DFT results

MgZnTe2 (P3m1), +1.2% biaxial strain in the (0001) plane
functional: LDA
cell volume per atom: 30.7 Å³/atom

Sn2Ge2Se3Te (Pm), -0.75% biaxial strain in the (001) plane
functional: rev-vdW-DF2
cell volume per atom: 26.7 Å³/atom

ordered GeSe0.5Te0.5 (Cm), uniaxial strain ε = +1.5% along [010]
functional: r²SCAN
cell volume per atom: 26.1 Å³/atom

Pb2TiZrO6 (P4/mmm)
functional: GGA-PBE
cell volume per atom: 13.6 Å³/atom

CoPtNi2Si4 (Pm), (001) in-plane biaxial strain of -1.2%
functional: SevenNet-0 (machine-learned potential)
cell volume per atom: 12.7 Å³/atom

α′-Ag3In
functional: LDA
cell volume per atom: 17.1 Å³/atom
measured: volume 17.79 Å³/atom (diffraction)

Ti3CN2 (P-3m1)
functional: GGA-PBE
cell volume per atom: 9.8 Å³/atom

B2 NiAl (Pm-3m), +1% uniaxial strain along [111]
functional: PET-OMAD-S (machine-learned potential)
cell volume per atom: 11.8 Å³/atom
measured: unstrained NiAl (Pm-3m): volume 11.96 Å³/atom (diffraction)

Zr2MoRu3Si3 (Amm2), (001) in-plane biaxial strain of -0.75%
functional: r²SCAN
cell volume per atom: 15.1 Å³/atom

Pt3S2Se4 (C2/m), uniaxial strain ε = -0.8% along [010]
functional: rev-vdW-DF2
cell volume per atom: 20.1 Å³/atom

WHf2SiO8 (P2)
functional: MS2
cell volume per atom: 10.6 Å³/atom

Ba2PbTiO6 (Pmm2), -1.2% uniaxial strain along [100]
functional: GGA-PBEsol
cell volume per atom: 14.2 Å³/atom

BaFe2HfO6 (P4/mmm)
functional: GGA-PBEsol
cell volume per atom: 10.6 Å³/atom

NbC (P-6m2)
functional: GGA-PBE
cell volume per atom: 11.6 Å³/atom
measured: NbC (Fm-3m): volume 11.16 Å³/atom (diffraction)

niobium monoarsenide (I41md), (001) in-plane biaxial strain of -2%
functional: GGA-PBEsol
cell volume per atom: 16.8 Å³/atom
measured: unstrained NbAs (I41md): volume 17.39 Å³/atom (diffraction)

ordered RuGe0.5Si0.5 (P21)
functional: GGA-PBE
cell volume per atom: 14.0 Å³/atom

SiO2 (Ima2), +1% uniaxial strain along [100]
functional: PET-OMAD-S (machine-learned potential)
cell volume per atom: 18.2 Å³/atom
measured: unstrained SiO2 (P3221): volume 12.56 Å³/atom (diffraction)

ZrMoN2 (P-6m2)
functional: optB88-vdW
cell volume per atom: 11.1 Å³/atom

M'-type yttrium orthotantalate
functional: SevenNet-l3i5 (machine-learned potential)
cell volume per atom: 12.7 Å³/atom
measured: volume 12.22 Å³/atom (diffraction)

Hf2NS (P4/mmm)
functional: PET-OMAD-S (machine-learned potential)
cell volume per atom: 14.1 Å³/atom

TaAg3 (Pm-3m)
functional: MACE-MPA-0 (machine-learned potential)
cell volume per atom: 18.2 Å³/atom

YSc (P-6m2), (0001) in-plane biaxial strain of -2.4%
functional: GGA-PBEsol
cell volume per atom: 26.5 Å³/atom

Na2GeO3 (Cmc21)
functional: GGA-PBEsol
cell volume per atom: 13.9 Å³/atom
measured: volume 13.83 Å³/atom (diffraction)

ZrNb7 (P2/m), (100) in-plane biaxial strain of -2.25%
functional: SevenNet-0 (machine-learned potential)
cell volume per atom: 18.5 Å³/atom